DFT results

DFT-PBEsol gives InBAsSb [Pmm2] (+1% biaxial strain in the (001) plane) a density of states within about 0.2 eV of the Fermi energy of 0.384 states/eV per atom, a Fermi velocity averaged over the Fermi surface of 6.900 10⁵ m/s, an energy relative to the unstrained structure of 1.088 meV atom⁻¹ and a mean in-plane stress σ∥ (positive = tensile) of 0.531 GPa.
DFT-r2SCAN predicts that CrPdOSe [Pm] has a calculated band gap of 0.00 eV.
DFT (LDA) gives Ge2SiN4 [Pm] (+1% uniaxial strain along [010]) an energy relative to the unstrained structure of 1.457 meV atom⁻¹ and a uniaxial tensile stress (negative in compression) of 4.114 GPa.
DFT (LDA) gives Ge2SbS2I3 [Cmcm] (at 2 GPa) (remark: doubtful) a directionally averaged hole effective mass (harmonic mean) of 0.851 m_0.
Measurements on unstrained BaZrO3 (Pm-3m) find a volume of 14.73 Å³/atom (diffraction). PET-MAD-S 1.6 (machine-learned potential) gives cubic barium zirconate (-1.2% uniaxial strain along [111]) an atomic volume of 14.8 Å3/atom.
AM05 predicts that nordenskiöldine (CaB2SnO6) (remark: doubtful) has a directionally averaged hole effective mass (harmonic mean) of 2.801 m_0.
Experimentally, unstrained CdCr2S4 (spinel, Fd-3m) has a density of 4.259 g/cm³ (theoretical full density). DFT-PBE gives spinel CdCr2S4 [Fd-3m] (+0.75% biaxial strain in the (001) plane) a crystallographic density Dx of 4.153 g/cm^3, a ⟨dNN⟩ of 2.436 angstrom, a min. Cd–1NN distance of 2.526 angstrom, a longest Cd–X distance (X = first-shell neighbor) of 2.526 angstrom and an out-of-plane strain ε⊥ for the (001) orientation of -0.915 %.
SevenNet-l3i5 (machine-learned potential) gives NaLaRu2O6 [P4/mmm] a C44 of 30.68 GPa, a polycrystalline Poisson's ratio ν (Hill average) of 0.377, an aggregate compressional wave velocity VP of 6.106 km/s, a vt (polycrystal) of 2.717 km/s and a Debye temperature ΘD from the average sound velocity of 394.0 K.
DFT-PBE gives Cd2CrGe2 [Imm2] (on the lattice of Hg2CrGe2) a total magnetic moment per atom of 0.74 Bohr magnetons per atom.
DFT-PBEsol gives SnGeTe2 [R-3m] an atomic volume of 28.3 Å3/atom.
Experiment gives PbTe (Fm-3m) an electronic permittivity of 34.3 (8e+18 carriers per cm³, 300 K, p-type, infrared reflectivity) and a refractive index of 5.7 (rock salt, 300 K). DFT-PBEsol gives rock salt lead telluride [Fm-3m] (remark: doubtful) a mean clamped-ion dielectric constant of 30.33 and a mean long-wavelength refractive index of 5.507.
DFT-PBEsol gives L12 PdAu3 [Pm-3m] (-1.5% uniaxial strain along [001]) an energy relative to the unstrained structure of 0.718 meV atom⁻¹ and a uniaxial tensile stress (negative in compression) of -0.775 GPa.
PET-OMat-S (machine-learned potential) predicts that Ga2Al3Sb2As3 [Cm] has a formation energy of -0.30 eV atom⁻¹.
optB88-vdW predicts that GeSi11 [Cm] has a directionally averaged hole effective mass (harmonic mean) of 0.208 m_0.
r2SCAN+D3(BJ) gives alpha-tin monoxide [P4/nmm] a lowest zone-centre optic mode frequency (negative when imaginary) of 116.8 cm-1.
DFT-PBEsol predicts that MoGeSi [I4mm] (+3% biaxial strain in the (001) plane) has an energy relative to the unstrained structure of 32.75 meV atom⁻¹ and a mean in-plane stress σ∥ (positive = tensile) of 11.89 GPa.
vdW-DF-cx predicts that In4PAs2Sb [Amm2] (remark: doubtful: it includes the strain energy of another functional's geometry) has a formation energy of -0.13 eV atom⁻¹.
DFT-PBEsol gives CuNi4FeS8 [F-43m] (+2% uniaxial strain along [111]) a unit cell dimension a of 9.349 angstrom, a crystallographic density Dx of 4.965 g/cm^3, a ⟨dNN⟩ of 2.185 angstrom, a min. Ni–1NN distance of 2.244 angstrom, a longest Ni–X distance (X = first-shell neighbor) of 2.277 angstrom and an average lateral strain of -0.703 %.
DFT-PBEsol predicts that Ge4Si3C3 [R3m] (at 1.5 GPa) has a volume change of -1.586 %.
DFT-PBEsol gives ZrSeS [P213] a crystallographic density Dx of 5.208 g/cm^3, a ⟨dNN⟩ of 2.589 angstrom, a unit cell dimension a of 6.366 angstrom and a mean distance d_avg of the 3 nearest atoms from the Se site of 2.712 angstrom.
MACE-MPA-0 (machine-learned potential) predicts that NiCuAl2 [P4/mmm] (+1% biaxial strain in the (001) plane) has a lowest zone-centre optic mode frequency (negative when imaginary) of 133.7 cm-1.
DFT-PBEsol gives As3Sb [Pm] (at 0.5 GPa) an atomic volume of 23.0 Å3/atom.
DFT-PBEsol gives rock salt titanium carbide [Fm-3m] (+2% uniaxial strain along [001], other dimensions held) a density of states within about 0.2 eV of the Fermi energy of 0.153 states/eV per atom, a Fermi velocity averaged over the Fermi surface of 5.607 10⁵ m/s, an energy relative to the unstrained structure of 5.472 meV atom⁻¹ and a uniaxial tensile stress (negative in compression) of 9.987 GPa.
PW91 predicts that MnCoPd3Pt3 [Pmm2] (on the lattice of MnCoPd3Ni3) has a total magnetic moment per atom of 0.90 Bohr magnetons per atom.